Simulation summary

r2SCAN meta-GGA gives MgZn4SeS2Te2 in Cm a calculated band gap of 1.79 eV.
GGA-PBEsol gives ordered ZnS0.8Te0.2 in R3m a calculated band gap of 0.17 eV.
HSE06 hybrid DFT predicts that LiZrNO in P-6m2 has a calculated band gap of 2.69 eV.
HSE06 hybrid DFT gives Mg6PtIn2 in P-62m a calculated band gap of 0.00 eV.
r2SCAN meta-GGA gives In2Al2NAs3 in P-4m2 a calculated band gap of 0.19 eV.
HSE06 hybrid DFT predicts that CsInBr3 in Imm2 (-4.5% biaxial strain in (001), no Poisson relaxation) has a calculated band gap of 3.54 eV.
GGA-PBEsol predicts that Ta2Nb2VN5 in P3m1 has a calculated band gap of 0.00 eV.
HSE06 hybrid DFT gives Ti2TaW3 in Cmmm a calculated band gap of 0.00 eV.
HSE06 hybrid DFT predicts that CsZnSb in F-43m has a calculated band gap of 0.00 eV.
DD-RSH-CAM predicts that InB3N4 in P-43m has a calculated band gap of 5.18 eV.
r2SCAN meta-GGA gives In4Ga2P3As3 in P3m1 a calculated band gap of 0.40 eV.
TM predicts that sodalite-type Ca4Al6O13 has a calculated band gap of 3.72 eV.
evGW0@PBEsol gives BaScSiF in P4/nmm (+1.5% biaxial strain in (100), no Poisson relaxation) a calculated band gap of 1.77 eV.
PBEsol+DMFT predicts that Rb2CrH5 in P4/mmm (remark: not the ground state) has a calculated band gap of 1.49 eV.
HSE06 hybrid DFT predicts that YRhIn2 in Cmcm has a calculated band gap of 0.00 eV.
Experiment gives Cd0.5Zn0.5S0.5Se0.5 (wurtzite, P63mc) a band gap of 2.43 eV (film, 300 K, optical transmission). PBEsol+D3(BJ) predicts that CdZnSSe in Pmm2 (+2.4% biaxial strain in the (001) plane, other dimensions held) has a calculated band gap of 0.76 eV.
DD-r2SCANH predicts that Li4Sr3SnGeN6 in Cm has a calculated band gap of 3.71 eV.
BEEF-vdW predicts that CsAgTe in P4/nmm has a calculated band gap of 0.96 eV.
HSE12 gives SrPbF4 in R-3m a calculated band gap of 6.31 eV.
GGA-PBEsol predicts that Zr4Ta4Si3Ge in I4mm has a calculated band gap of 0.00 eV.
HSE06 hybrid DFT gives LaGaSe2 in P21 (ε_biax = +1% in the (001) plane) a calculated band gap of 1.10 eV.
r2SCANh predicts that RbScCdF6 in P312 has a calculated band gap of 7.02 eV.
In the lab, unstrained Sn (I41/amd) shows a band gap of 0 eV (a metal, no gap). DFT-LDA gives β-Sn in I41/amd (-1% biaxial strain in the (110) plane) a calculated band gap of 0.00 eV.
BLYP gives BaSrCdBr6 in Imm2 (remark: doubtful: it relaxed to a cell whose proportions differ from the given one's by over 8%) a calculated band gap of 1.72 eV.
HSE06 hybrid DFT predicts that ordered LaAl0.25Ga0.75 in Cm (+2% biaxial strain in (001), no Poisson relaxation) has a calculated band gap of 0.00 eV.
optB88-vdW gives SrAs in Immm a calculated band gap of 0.00 eV.
GGA-PBEsol predicts that Ti2Sn in I4/mmm (+3.6% [001]/[100] shear strain) has a calculated band gap of 0.00 eV.
HSE06 hybrid DFT predicts that Li4OCl2 in I4/mmm has a calculated band gap of 6.70 eV.
When unstrained ZnS (phase not stated) is measured, the band gap is 3.66 eV (direct, bulk). r2SCAN meta-GGA gives ZnS in R3m (lattice parameters set to ZnSe values) a calculated band gap of 2.06 eV.
r2SCAN meta-GGA predicts that InGa4P4Sb in R3m has a calculated band gap of 0.00 eV.
HSE12s+SOC predicts that Ti2Se in P4/nmm (on the lattice of Zr2Se) has a calculated band gap of 0.00 eV.
Measurements on Ga2S3 (α, monoclinic, Cc) find an optical gap of 3.44 eV. GGA-PBEsol gives Ga2S3 in Imm2 a calculated band gap of 1.37 eV.